Within PET-OMAD-S (machine-learned potential), cubic Ta<sub>3</sub>Hg [#221] (remark: doubtful: the cell is unstable against strain in DFT) is found to have a bulk modulus of 182 GPa.
Within vdW-DF-C09, wurtzite InSb [P63mc] is found to have a bulk modulus of 43 GPa. Experimentally, InSb (zincblende, F-43m) has a bulk modulus of 47 GPa.
Within MACE-MPA-0 (machine-learned potential), PdNiSi2 [Pm] is found to have a bulk modulus of 153 GPa.
tetragonal PbSiGe<sub>2</sub> [#115] was studied in r²SCAN (remark: doubtful: differences from other cells or methods may come from unequal k-meshes, smearings or other settings), where its bulk modulus equals 58 GPa.
tetragonal Sr<sub>4</sub>Sb<sub>2</sub>O [#139] (constrained to the Sr<sub>4</sub>As<sub>2</sub>O lattice) was studied in MACE-MPA-0 (machine-learned potential), where its bulk modulus equals 65 GPa.
CaSeO4 [Cmcm] was studied in GGA-PBEsol, where its bulk modulus equals 58 GPa.
monoclinic WNb<sub>2</sub>SnS<sub>8</sub> [#12] was studied in GFN1-xTB (tight binding), where its bulk modulus equals 46 GPa.
Within rigid-ion Morse (force field), rutile tin dioxide [#136] is found to have a bulk modulus of 214 GPa. As measured, it has a bulk modulus of 211.73 GPa (rutile, 298 K, isothermal, Hill average from single-crystal constants, ultrasonic pulse).
γ-copper(I) iodide [#216] was studied in GFN1-xTB (tight binding), where its bulk modulus equals 53 GPa. Experimentally, it has a bulk modulus of 36.6 GPa (powder, high-pressure neutron diffraction).
Within Stillinger-Weber (force field), Zn3SeTe2 [Cmc21] is found to have a bulk modulus of 67 GPa.
Within GGA-PBEsol, trigonal tin nitride [#159] is found to have a bulk modulus of 118 GPa. As measured, Sn3N4 (Fd-3m) has a bulk modulus of 158 GPa (powder, high-pressure X-ray diffraction in argon).
cubic Ni<sub>2</sub>AuBi [#225] was studied in MACE-MPA-0 (machine-learned potential), where its bulk modulus equals 108 GPa.
Within PET-OMat-S (machine-learned potential), monoclinic VMnAg<sub>5</sub> [#8] (remark: not the ground state) is found to have a bulk modulus of 86 GPa.
SiGe [P-6m2] was studied in GFN1-xTB (tight binding), where its bulk modulus equals 78 GPa.
TiPd5 [F-43m] was studied in PET-OMat-S (machine-learned potential), where its bulk modulus equals 156 GPa.
CaMnAsBi [I4/mmm] was studied in PET-OMat-S (machine-learned potential), where its bulk modulus equals 44 GPa.
TiTaS4 [Cmmm] was studied in MACE-MPA-0 (machine-learned potential) (remark: doubtful: the cell is unstable against strain in DFT), where its bulk modulus equals 77 GPa.
trigonal In<sub>2</sub>AlP<sub>2</sub>As [#156] was studied in GFN1-xTB (tight binding), where its bulk modulus equals 64 GPa.
tetragonal Al<sub>2</sub>Pb [#139] was studied in rev-vdW-DF2 (remark: doubtful: it relaxed to a cell whose proportions differ from the given one's by over 8%), where its bulk modulus equals 43 GPa.
Hg2SeS [P-4m2] (on the lattice of Cd2SeS) was studied in GGA-PBEsol, where its bulk modulus equals 63 GPa.
tetragonal In<sub>2</sub>PSb [#115] was studied in PBEsol+D3(BJ)-ATM, where its bulk modulus equals 57 GPa.
Within MACE-MPA-0 (machine-learned potential), tetragonal Mo<sub>5</sub>Co<sub>3</sub>Pt<sub>2</sub> [#123] is found to have a bulk modulus of 280 GPa.
cubic copper [#225] was studied in PW91, where its bulk modulus equals 138 GPa. When Cu (Fm-3m) is measured, the bulk modulus is 140 GPa (fcc).
Within MACE-MPA-0 (machine-learned potential), tetragonal Ba<sub>4</sub>HfSnNb<sub>2</sub>O<sub>12</sub> [#123] is found to have a bulk modulus of 140 GPa.
Within SevenNet-0 (machine-learned potential), tetragonal MnFePtNi<sub>9</sub> [#99] is found to have a bulk modulus of 199 GPa.
Within DFT-LDA, rhombohedral SnPbSSe [#160] is found to have a bulk modulus of 61 GPa.
Within MACE-MPA-0 (machine-learned potential), CaC2-type strontium carbide is found to have a bulk modulus of 63 GPa.
Within GGA-PBE, trigonal PtPdSn<sub>2</sub> [#164] is found to have a bulk modulus of 113 GPa.
GaAlSb2 [R3m] was studied in GGA-PBE, where its bulk modulus equals 47 GPa.
Within DFT-LDA, Bi2SeTe2 [R3m] is found to have a bulk modulus of 45 GPa. When Bi2SeTe2 (alloy, R-3m) is measured, the bulk modulus is 38.3 GPa (synchrotron powder diffraction).
rhombohedral scandium aluminate [#161] was studied in rigid-ion Morse (force field), where its bulk modulus equals 212 GPa. Experimentally, ScAlO3 (orthorhombic perovskite, Pnma) has a bulk modulus of 232 GPa (298 K).
orthorhombic MgAg<sub>2</sub> [#71] was studied in PET-OMat-S (machine-learned potential) (remark: doubtful), where its bulk modulus equals 71 GPa.